Band gap: theory against experiment

### Gd2SiO5 (P21/c)
| source | value | notes |
|---|---|---|
| HSE06 hybrid DFT | 6.50 eV | calculated |
| r2SCAN+rVV10 | 4.82 eV | calculated |
| r2SCAN meta-GGA | 4.76 eV | calculated |
| measured | 5.95 eV | monoclinic, single crystal |

### HfIrSi (Pnma)
| source | value | notes |
|---|---|---|
| GGA-PBEsol | 0.00 eV | calculated |
| GGA-PBE | 0.00 eV | calculated |
| HSE06 hybrid DFT | 0.00 eV | calculated |
| measured | 0 eV | C37 (Co2Si type), a metal, no gap |

### orthorhombic ScRuSi
| source | value | notes |
|---|---|---|
| r2SCAN meta-GGA | 0.00 eV | calculated |
| GGA-PBEsol | 0.00 eV | calculated |
| HSE06 hybrid DFT | 0.00 eV | calculated |
| measured | 0 eV | a metal, no gap |

### FeOCl-type TiOCl (Pmmn)
| source | value | notes |
|---|---|---|
| GGA-PBE | 0.00 eV | calculated |
| HSE06 hybrid DFT | 2.30 eV | calculated |
| measured | 1.8 eV | - |
| measured | 2.0 eV | orthorhombic FeOCl type, optical spectroscopy |

### Zn(IO3)2 (P21)
| source | value | notes |
|---|---|---|
| GGA-PBEsol | 2.91 eV | calculated |
| G0W0 with spin-orbit coupling | 5.40 eV | calculated |
| PBE0 | 5.66 eV | calculated |
| measured | 3.9 eV | powder, optical absorption edge |

### α-Zr (P63/mmc)
| source | value | notes |
|---|---|---|
| DFT-LDA | 0.00 eV | calculated |
| r2SCAN meta-GGA | 0.00 eV | calculated |
| GGA-PBE | 0.00 eV | calculated |
| measured | 0 eV | a metal, no gap |

### SmOCl (P4/nmm)
| source | value | notes |
|---|---|---|
| GGA-PBEsol | 0.00 eV | calculated |
| r2SCAN meta-GGA | 0.16 eV | calculated |
| measured | 4.74 eV | optical gap, tetragonal layered, DyOCl-type, powder, diffuse reflectance spectroscopy |

### sillenite Bi12SiO20
| source | value | notes |
|---|---|---|
| GGA-PBEsol | 2.36 eV | calculated |
| GW (G0W0@r2SCAN) | 3.83 eV | calculated |
| GGA-PBE | 2.43 eV | calculated |
| measured | 3.25 eV | 298 K |
| measured | 3.2 eV | single crystal |
| measured | 3.4 eV | 80 K, photocurrent excitation |

### Ti2GeC MAX phase
| source | value | notes |
|---|---|---|
| DFT-LDA | 0.00 eV | calculated |
| r2SCAN meta-GGA | 0.00 eV | calculated |
| GGA-PBE | 0.00 eV | calculated |
| measured | 0 eV | a metal, no gap |

### CeSi2 (I41/amd)
| source | value | notes |
|---|---|---|
| GGA-PBEsol | 0.00 eV | calculated |
| DFT-LDA | 0.00 eV | calculated |
| GGA-PBE | 0.00 eV | calculated |
| measured | 0 eV | a metal, no gap |

### LaNiSn (Pnma)
| source | value | notes |
|---|---|---|
| r2SCAN+rVV10 | 0.00 eV | calculated |
| GGA-PBEsol | 0.00 eV | calculated |
| r2SCAN meta-GGA | 0.00 eV | calculated |
| measured | 0 eV | a metal, no gap |

### W2C (Pbcn)
| source | value | notes |
|---|---|---|
| r2SCAN meta-GGA | 0.00 eV | calculated |
| GGA-PBEsol | 0.00 eV | calculated |
| GGA-PBE | 0.00 eV | calculated |
| measured | 0 eV | orthorhombic, metallic, no gap |

### MgBr2 (P-3m1)
| source | value | notes |
|---|---|---|
| DFT-LDA | 3.89 eV | calculated |
| HSE06 hybrid DFT | 5.58 eV | calculated |
| GGA-PBEsol | 4.40 eV | calculated |
| measured | 8.2 eV | - |

### MnNi3 (Pm-3m)
| source | value | notes |
|---|---|---|
| LAK | 0.00 eV | calculated |
| measured | 0 eV | ordered fcc, metallic, no gap |

### TiS2 (P-3m1)
| source | value | notes |
|---|---|---|
| GGA-PBE | 0.00 eV | calculated |
| DFT-LDA | 0.00 eV | calculated |
| GGA-PBEsol | 0.00 eV | calculated |
| measured | 0.2 eV | approximate, degenerate semiconductor |

### W5Si3 (I4/mcm)
| source | value | notes |
|---|---|---|
| HSE06 hybrid DFT | 0.00 eV | calculated |
| DFT-LDA | 0.00 eV | calculated |
| r2SCAN meta-GGA | 0.00 eV | calculated |
| measured | 0 eV | a metal, no gap |